compound  space group  functional  remark  cell volume per atom [Å³ per atom]  measured
Zr2ScIr6Co3  C2/m  PBEsol  -  14.2  -
WCoPt2  Cmcm  r2SCAN  -  14.3  -
InGa5Te4S2  Cm  rVV10  -  29.3  -
RaAg2SiS4  I222  PET-MAD-S 1.6 (machine-learned potential)  doubtful  24.2  -
CsK2Cr3Te6  C2/m  MACE-MPA-0 (machine-learned potential)  -  31.5  -
Ni5Ge  Cmme  r2SCAN  -  10.9  -
CrSbSe  P2_13  PBEsol  -  20.7  -
NpFe2Ge2  I4/mmm  PBEsol  doubtful  15.3  -
Ge4Si9C  Cm  PBEsol  -  18.9  -
Ba6HfO8  Fm-3m  SevenNet-0 (machine-learned potential)  -  21.3  -
Ta4Re3Ir  Pmmm  r2SCAN  -  16.2  -
YNbN2  Pnma  PET-OMAD-S (machine-learned potential)  -  12.3  -
MoIr2  Cmcm  r2SCAN  -  14.5  -
TiGe2  P6_222  PET-MAD-S 1.6 (machine-learned potential)  -  15.8  TiGe2 (Fddd): volume = 15.97 Å³/atom (diffraction)
SrMgH4  Cmc2_1  HSE06  -  12.4  -
Cd3Hg2SeTe4  R3m  PET-OMAD-S (machine-learned potential)  -  33.2  -
BaSrPd2Pb6  Amm2  MACE-MPA-0 (machine-learned potential)  -  30.6  -
In4AlGa7P6As6  P1  PBEsol  -  23.1  -
Y2RuIn3  P63/mmc  PBEsol  -  21.8  -
Ti3Se  Cmcm  PBEsol  -  15.8  -
AgSnSiAs3  P1  B3LYP  -  26.2  -
TiPt2CuAl2  P2/m  r2SCAN  -  15.0  -
La2SiBr2  C2/m  PBEsol+D3  -  31.1  -
CdAs2  P41212  r2SCAN  -  27.4  -